r²SCAN gives a (0001) slab of rhombohedral Ba₈V₇O₂₂ [No. 166] a surface energy of 0.6 J/m^2. r²SCAN gives Cu2ZrSn [P63/mmc] a V/N of 17 Å³/atom. r²SCAN predicts that tetragonal K₂Fe₅Se₅ [No. 87] has a bulk modulus B of 31 GPa. PBEsol predicts that a (110) slab of orthorhombic MgCoGa [No. 74] has an E_vac − EF of 4.0 eV. r²SCAN+rVV10 gives orthorhombic BaHo₂Te₄ [No. 62] a crystal density of 6.66 g/cm^3 and an energy above the convex hull of competing phases of -41 meV/atom. HSE06 predicts that orthorhombic Si₂N₃H [No. 36] has a calculated minimum direct band gap of 6.88 eV. r²SCAN+U+rVV10 predicts that monoclinic VO(OH)₂ [No. 15] has a V/N of 8 Å³/atom. r²SCAN+rVV10 gives PrMgRh [Pnma] a shear modulus of elasticity of 27.9 GPa and an elastic modulus of 75 GPa. r²SCAN predicts that orthorhombic Hf₂ZrN₄ [No. 63] has a V/N of 12 Å³/atom. r²SCANh predicts that PbZrO4 [I41/a] has a calculated band gap of 2.9 eV. HSE06 predicts that triclinic AlVO₄ [No. 2] has a formation energy from the elements of -2.7 eV/atom. r²SCAN+D4 gives monoclinic C₄H₂ON₃ClF₆ [No. 14] a net magnetic moment μ of 0.0 μB per atom. LAK gives trigonal CaBe₂P₂ [No. 164] a crystal density of 2.47 g/cm^3 and an energy above the convex hull of competing phases of -115 meV/atom. r²SCAN predicts that La2CuFeO6 [R-3] has a maximum on-site magnetic moment of 3.48 μ_B, a Js of 0.30 T and a lowest energy among non-FM spin configurations, referenced to FM of 120 meV per magnetic atom. r²SCAN predicts that tetragonal ScPtBi [No. 129] has a formation energy from the elements of -0.7 eV/atom. r²SCAN gives a (101) slab of tetragonal Ir₃Si [No. 140] an E_vac − EF of 5.1 eV. r²SCAN with spin-orbit coupling in second variation gives tetragonal Fe₂MnGa [No. 139] an orbital contribution μL to the moment of the most magnetic atom in r²SCAN of 0.006 μ_B. DD-r²SCANH with spin-orbit coupling predicts that Ag2HgSiSeS3 [Cm] has an Eg^dir − Eg (DD-r2SCANH) of 0.19 eV. r²SCAN gives tetragonal Mn₂RhSn a maximum on-site magnetic moment of 3.88 μ_B, a Js of 0.00 T, a Fermi-level spin polarization magnitude of 0.00 % and a lowest energy among non-FM spin configurations, referenced to FM of -136 meV per magnetic atom. Experimentally, it has an ordered moment of 3.47 μB (inverse tetragonal Heusler, for Mn, 1.8 K, powder neutron diffraction) and a saturation moment per atom of 0.4925 μB (inverse tetragonal Heusler, 1.8 K, SQUID magnetometry). PBEsol+DMFT at 600 K with a fixed double counting, paramagnetic gives tetragonal MnNiAl₂ [No. 139] (double counting: fixed, bands: pbesol, kelvin: 600) a calculated paramagnetic-phase band gap from dynamical mean-field theory of 0.0 eV, a DMFT persistent local moment of 2.07 μ_B and a largest equal-time local moment ⟨m_z²⟩^(1/2) from dynamical mean-field theory (DMFT) of 2.60 μ_B. PBEsol predicts that Li6OsN4 [P42/nmc] has a crystal density of 4.52 g/cm^3, an energy above the convex hull of competing phases of -38 meV/atom and a density of states at the Fermi energy of 0.15 per eV per atom. AMSET (on r²SCAN's bands) gives tetragonal Ag₂CdGeTe₄ [No. 82] an electron mobility μn in the solar cell of 5695.7 cm²/(V s) and a μp in the cell of 119.4 cm²/(V s). r²SCAN+rVV10 gives hexagonal CaNi₂Al [No. 194] a net magnetic moment μ of 0.0 μB per atom. r²SCAN+rVV10 gives a (001) slab of orthorhombic Rb₂WS₄ [No. 62] an IP of 5.2 eV.